Calculations on palladium selenite (P2_1/m) (biaxially strained by -2.4% in the (001) plane, cell otherwise fixed) with DFT-HSE06 yield a computed band-gap energy of 2.6 eV. Measurements on PdSeO3 (P21/m) find an optical gap of 2.71 eV (nanostructure, 2 layers, UV-vis absorption).

Calculations on ordered Mg0.5Zn0.5O (Pmmn) (under biaxial strain of -1.5% in the (100) plane) with DFT-HSE06 yield a computed band-gap energy of 4.3 eV. As measured, Mg0.5Zn0.5O (alloy) has a band gap of 4.5 eV (film).

Calculations on ordered Sr0.5Ca0.5Ga (Amm2) with DFT-HSE06 yield a computed band-gap energy of 0.0 eV.

With DFT-HSE06, we obtain for half-Heusler ScPtSb (F-43m) (-3% biaxial strain in the (110) plane) a computed band-gap energy of 0.7 eV.